Calculated properties

## rhombohedral BiLuO3(11-20) (R3c, rhombohedral), film thickness 5.9 Å
r2SCAN+D4 results
surface energy: 0.90 J/m2

## Cs2Pb2STe2 (C2/m), (010) surface, 5.2 Å film
GAM results
remark: doubtful: it includes the strain energy of another functional's geometry
surface energy: 0.13 J/m2

## Ta7Nb5 (Cmmm), Ti substituting for Nb (site 3 of 3), 1 in 10
r2SCAN+SOC results
density of states within about 0.4 eV of the Fermi level: 1.350 states/eV per atom

## monoclinic Hg3Cd4Te7 (C2, monoclinic), vanadium incorporated on the Cd sublattice (site 3 of 4), sublattice concentration 1/8
LDA results
remark: doubtful: it includes the strain energy of another functional's geometry
substitution energy: 1.74 eV

## tetragonal Ru2LaSrGe2 (P4mm, tetragonal)
v2-sregTM results
density of states within about 0.4 eV of the Fermi level: 0.648 states/eV per atom

## tetragonal Fe2NbTi3(110) (P4/mmm, tetragonal), film thickness 8.3 Å
PBEsol results
density of states within about 0.2 eV of the Fermi level: 0.926 states/eV per atom

## Ni3In (Pm-3m), Au substituting for Ni, 1 in 24
LDA results
density of states within about 0.4 eV of the Fermi level: 1.316 states/eV per atom

## rhombohedral IrLa6O12 (R-3, rhombohedral), neutral v(O) (next to 1 Ir), 38-atom supercell
r2SCAN results
net spin moment of the cell: 4 μB
largest spin moment on one atom: 1.015 μB

## YAlN2 (Pna21), (010) surface, 7.0 Å film
HSE06 results
surface energy: 1.50 J/m2

## trigonal CoRbO6I (P312, trigonal), neutral H(i), 27-atom supercell
HSE06 results
net spin moment of the cell: 2 μB
largest spin moment on one atom: 0.973 μB

## tetragonal AlTa2 (I4/mcm, tetragonal)
r2SCAN+SOC results
density of states within about 0.2 eV of the Fermi level: 0.592 states/eV per atom

## tetragonal In3Pd4Hf(100) (I4/mmm, tetragonal), film thickness 6.9 Å
HSE06 results
remark: doubtful: it includes the strain energy of another functional's geometry
surface energy: 1.13 J/m2

## Cr2NbSe6, nanosheet
PBEsol results
density of states within about 0.4 eV of the Fermi level: 0.539 states/eV per atom
spin polarisation near the Fermi level: 36.22 %
largest spin moment on one atom: 2.322 μB

## LuAg4 (I4/m), (101) surface, 10.5 Å film
PBEsol results
work function: 4.35 eV

## tetragonal AlAgZr(110) (I4mm, tetragonal), film thickness 10.7 Å
r2SCAN+SOC results
density of states within about 0.2 eV of the Fermi level: 0.601 states/eV per atom

## cubic SnFe3C (Pm-3m, cubic)
r2SCAN+rVV10 results
density of states within about 0.4 eV of the Fermi level: 0.793 states/eV per atom

## hexagonal Sn2Rh4YCa (P-6m2, hexagonal)
PBEsol results
remark: without LO-TO splitting
top optical phonon: 210 cm-1

## trigonal RuSc6P2 (P31m, trigonal), neutral Ru(P), 27-atom cell, μ_i = μ_i(pure element)
r2SCAN results
defect formation energy: 2.36 eV

## rhombohedral Bi2IrLiO6 (R3, rhombohedral), Sb(Bi) (site 2 of 2), sublattice concentration 1/6
BLYP results
density of states within about 0.4 eV of the Fermi level: 0.407 states/eV per atom

## Y3Pd2Al (P4/mmm), (110) surface, 4.9 Å film
MS-B86bl results
work function: 2.87 eV

## hexagonal Cr3Hf2Si (P6_3/mmc, hexagonal), La(Hf), sublattice concentration 1/12
HSE06 results
remark: doubtful: it includes the strain energy of another functional's geometry
substitution energy: 2.92 eV

## Ge7Si (Pm), Al substituting for Ge (site 7 of 7), 1 in 28
PBEsol+D3(BJ) results
remark: doubtful: it includes the strain energy of another functional's geometry
substitution energy: 0.48 eV

## tetragonal Ga3InAg4La2 (P-4m2, tetragonal), Si(In), sublattice concentration 1/4
PBEsol results
substitution energy: -0.07 eV

## tetragonal Ta5HfC6 (P4/mmm, tetragonal), Cl(C) (site 3 of 4), sublattice concentration 1/24
HSE06 results
density of states within about 0.4 eV of the Fermi level: 0.239 states/eV per atom

## tetragonal CrK3O8 (I-42m, tetragonal), neutral Li(i), 24-atom supercell
M06-SX results
computed widest gap near the Fermi level: 3.218 eV
computed gap between filled and empty levels: 3.218 eV
net spin moment of the cell: 3 μB
largest spin moment on one atom: 2.284 μB

## tetragonal NiCo2(100) (I4/mmm, tetragonal), film thickness 3.7 Å
PBEsol results
surface energy: 2.84 J/m2

## hexagonal GaPd2Sc (P6_3/mmc, hexagonal)
PBEsol results
remark: without LO-TO splitting
top optical phonon: 217 cm-1

## fergusonite LaNbO4 (C2/c), Re substituting for Nb, 1 in 4
r2SCAN+D3(BJ) results
remark: doubtful
computed widest gap near the Fermi level: 2.042 eV
observed: LaNbO4 (C2/c): optical gap = 4.35 eV (from a fit that allows for excitons, at an unstated temperature, by diffuse reflectance, on a powder)

## LiNbO3-type zinc metastannate, Nb(Zn), sublattice concentration 1/8
HSE06 results
remark: doubtful: it includes the strain energy of another functional's geometry
substitution energy: 0.95 eV

## Pd3Si4 (C2/m)
r2SCAN results
mean distance from Pd to its 8 nearest neighbours: 2.560 Å

## monoclinic ordered Si0.5Ge0.5 (Cm, monoclinic), Mn(Si) (next to 3 Ge and 1 Si), sublattice concentration 1/18
r2SCAN results
lattice constant a: 13.02 Å
lattice constant b: 3.936 Å
lattice constant c: 5.556 Å
mean distance from the doped site to its 4 nearest neighbours: 2.441 Å
change in volume per atom: 0.577 %

## Li4IrO4 (I4/m)
HSE06 results
remark: not the ground state; doubtful: two programs disagree under PBEsol
net moment: 0.33 μB/atom